Calculations on tetragonal Hf2LaO8Ta (space group I-4) with HSE06@PBE yield a calculated smallest direct gap of 5.880 eV. With PET-OMat-S+D3(BJ) (machine-learned potential), we obtain for trigonal Ga2In2SSe3 (space group P3m1) a lowest optical phonon at the zone centre (negative if imaginary) of 18.89 cm⁻¹. With PET-MAD-S 1.6 (machine-learned potential), we obtain for trigonal Cd3SeTe2 (space group P3m1) (-1.2% uniaxial strain along [0001]) a lowest optical phonon at the zone centre (negative if imaginary) of 17.83 cm⁻¹. Calculations on In6PAs5 (space group Pm) with MACE-MPA-0 (machine-learned potential) yield a bulk modulus of 55 GPa. With MACE-MPA-0 (machine-learned potential), we obtain for trigonal Hg2SeTe (space group P3m1) (on the lattice of Cd2SeTe) (remark: without LO-TO splitting) a highest zone-center phonon of 139 cm-1. Experiment gives unstrained HgO (red, Pnma) a static permittivity of 12.6 (298 K, at 100 kHz). Calculations on hexagonal HgO (-0.75% uniaxial strain along [1-100]) with r2SCAN+D3(BJ)-ATM yield a static dielectric constant of 10. With SevenNet-l3i5 (machine-learned potential), we obtain for SrPbTi2O6 (space group Pmm2) (+3.6% uniaxial strain along [010]) a volume of 13 Å³/atom. With SevenNet-0 (machine-learned potential), we obtain for monoclinic AlCdGaS4 (space group P2) (-1% uniaxial strain along [100]) a volume of 23 Å³/atom. Calculations on trigonal As2In6P3Sb (space group P3m1) (-1% biaxial strain in the (0001) plane) with GFN1-xTB (tight binding) yield a volume of 28 Å³/atom. Calculations on Nb2S5 (space group P2/m) (at 3 GPa) with rev-vdW-DF2 yield a density of states within about 0.2 eV of the Fermi level of 0.591 states/eV per atom. Calculations on rhombohedral LiNa2O6Os2 (space group R-3) with AM05 yield a magnetic moment of 0.0 μB/atom. With PET-OMAD-S (machine-learned potential), we obtain for orthorhombic GeO4Si (space group C2221) (+1% uniaxial strain along [001]) an energy relative to the unstrained cell of 0.156 meV/atom and a uniaxial stress, positive in tension of 0.364 GPa. Calculations on YPb3 (space group Pm-3m) with optB88-vdW yield a bulk modulus of 52 GPa. Calculations on orthorhombic HfNb2O9Pb3 (space group Cmmm) (-3% biaxial strain in the (001) plane, other dimensions held) with GGA-PBEsol yield a density of states within about 0.4 eV of the Fermi level of 0.290 states/eV per atom, an energy relative to the unstrained cell of 39.48 meV/atom and a mean in-plane stress, positive in tension of -16.68 GPa. Calculations on rhombohedral MoO6V3 (space group R3) with DFT-LDA (remark: doubtful) yield a density of states within about 0.2 eV of the Fermi level of 0.378 states/eV per atom and a spin polarisation near the Fermi level of 13.03 %. Calculations on monoclinic STeW (space group Pm) (+2% biaxial strain in the (001) plane, other dimensions held) with PBE0@PBE yield a calculated band gap of 1.3 eV. With AM05, we obtain for CNb2Sb MAX phase a density of states within about 0.2 eV of the Fermi level of 0.562 states/eV per atom. With PBE0, we obtain for monoclinic Br4Cl4HfZr (space group P2) a calculated smallest direct gap of 4.803 eV. With GGA-PBEsol, we obtain for Fe2RuPd2Ni3 (space group Pmm2) (+1.5% biaxial strain in the (010) plane) a magnetic moment of 1.2 μB/atom. Calculations on Li5ScN2Te (space group P4/mmm) with DFT-LDA yield a bulk modulus of 57 GPa. With PBE+U, we obtain for orthorhombic CaMnO6SrTi (space group Pmmm) (+1.5% biaxial strain in the (001) plane) a magnetic moment of 0.3 μB/atom. With SevenNet-0 (machine-learned potential), we obtain for NbSiC2 (space group P63mc) (remark: doubtful: it relaxed to a cell whose proportions differ from the given one's by over 8%) an elastic constant C44 of 65.42 GPa. Experiment gives HgTe (F-43m) a bulk modulus of 42.2 GPa (quoted from Landolt-Börnstein). Calculations on HgTe (space group P3221) with PET-OMat-S (machine-learned potential) yield a bulk modulus of 12 GPa. With GGA-PBEsol, we obtain for InN (-2.25% biaxial strain in the (0001) plane) a lowest optical phonon at the zone centre (negative if imaginary) of 78.61 cm⁻¹. With r²SCAN, we obtain for cubic AlCl6Cs2Cu (space group Fm-3m) a volume of 25 Å³/atom. Calculations on MgZn4CdO6 (space group P3m1) (+1.6% biaxial strain in the (0001) plane, other dimensions held) with HSE06@PBE yield a calculated smallest direct gap of 1.889 eV. With r2SCAN+D4, we obtain for monoclinic Al6SSe5 (space group Cm) a hole mass (harmonic mean over directions) of 0.485 m_e. Calculations on cubic CsI3Sn (space group Pm-3m) with GGA-PBEsol yield a formation energy of -1.1 eV/atom. With r²SCAN, we obtain for orthorhombic NbSe8W3 (space group Pmm2) (remark: doubtful: it includes the strain energy of another functional's geometry) a formation energy of -0.7 eV/atom. With DFT-LDA, we obtain for tetragonal N5Nb4Zr (space group I4/mmm) a formation energy of -1.6 eV/atom. Calculations on PtAg2 (space group Fm-3m) with EAM (force field) yield a volume of 19 Å³/atom. With DFT-LDA, we obtain for orthorhombic AlB2P3 (space group Cmcm) (at 2 GPa) a volume of 16 Å³/atom.